compound; symmetry; case; lab value; method; remark; result
NbNCl; Pmmn, #59; -; -; HSE06+D3; -; mass density 4.76 g/cm³
NaOs2P2; I4/mmm, #139; compare: mixture; -; RPBE; -; "V_0 (RPBE) 16.59 Å³/atom; ΔE_f (RPBE) -0.305 eV atom⁻¹"
TeSCl8; Fmm2, #42; -; -; r²SCAN+D4; -; volume 28.4 Å³/atom
NaCaLuF6; P3, #143; -; -; DFT (r2SCAN); -; volume 11.8 Å³/atom
SrSmAl8; P4/mmm, #123; -; -; DFT-PBEsol; -; Hubbard-I f-to-conduction-band excitation energy 5.9 eV
BaGa(BO3)F2; P63/m, #176; -; volume = 12.54 Å³/atom (diffraction); r²SCAN+rVV10; -; volume 12.2 Å³/atom
SrLaTaO5; C2, #5; gap: HSE06; -; the Bethe-Salpeter equation (on r²SCAN's bands); -; "lowest singlet exciton binding energy from the Bethe–Salpeter equation 0.758 eV; singlet–triplet energy gap ΔE_ST 84.9 meV"
Cs2CaHgBr6; Fm-3m, #225; -; -; r²SCAN+rVV10; -; volume 35.3 Å³/atom
FeAu(CN)2; R3m, #160; -; -; DFT (r2SCAN); -; volume 14.0 Å³/atom
LaCo2As2; I4/mmm, #139; double counting: fixed, kelvin: 600; -; PBEsol+DMFT at 600 K with a fixed double counting, paramagnetic; -; "band gap of the paramagnetic state from DMFT 0.0 eV; DFT+DMFT mass enhancement factor 1.9; Sommerfeld coefficient γ per formula unit from DMFT 44.5 mJ/(mol K²); largest long-time local moment (z component, paramagnetic DMFT) 0.5 Bohr magnetons; largest instantaneous local magnetic moment along one axis from DMFT 1.44 Bohr magnetons"
Ba2WMoO6; I4/mmm; -; -; r²SCAN+U; -; E_form -2.69 eV atom⁻¹
Li4Fe3CrO8; R-3m; element: Fe; -; r²SCAN+U (U by linear response); -; r2SCAN+U band gap (on-site term only, from r2SCAN linear response) 2.64 eV
Zr3MoO8; I-42m; -; -; DFT (r2SCAN); -; total magnetic moment per atom 0.00 μB/atom
PtO2; Pa-3; -; -; HSE06+D3; -; volume 9.6 Å³/atom
Cs2ScCrF6; Fm-3m, #225; -; -; r²SCAN+U; the magnetic order is undecided; total magnetic moment per atom 0.50 μB/atom
Si2NH7; P21, #4; -; -; r²SCAN+D4; -; computed E_gap 4.94 eV
K2S3O10; C2; -; -; DFT (r2SCAN); -; "mass density 2.37 g/cm³; E_coh per atom 4.23 eV atom⁻¹"
Co2Pt; Cmcm; -; -; DFT-PBE; -; total magnetic moment per atom 1.31 μB/atom
Mn2VGa; Fm-3m, #225; -; ordered moment = -1.28 μB (for Mn, 295 K, neutron diffraction at room temperature), saturation moment per atom = 0.45 μB (polycrystal, 5 K, SQUID VSM magnetisation); DFT-PBE; -; "highest magnetic moment on any atom 1.39 Bohr magnetons; net magnetization 0.47 T; absolute value of the spin polarization at E_F 94 %"
Cu(NO3)2; P21/c, #14; -; -; DFT (r2SCAN); -; computed E_g^dir 1.67 eV
Ra2HfO4; I4/mmm, #139; -; -; DFT (r2SCAN); -; volume 17.7 Å³/atom
Tl2NiF4; I4/mmm, #139; -; -; r²SCAN+U; -; total magnetic moment per atom 0.00 μB/atom
MnTcI2Br4; C2, #5; -; -; r²SCAN with spin-orbit coupling in second variation; -; "magnetocrystalline anisotropy constant K (r2SCAN) 0.41 MJ/m³; E_MCA per magnetic atom from r2SCAN 0.340 meV; r2SCAN m_orb at the site with the largest local moment 0.014 Bohr magnetons"
CuS2Br6; P-1; -; -; r²SCAN+rVV10; -; computed E_g^dir 0.67 eV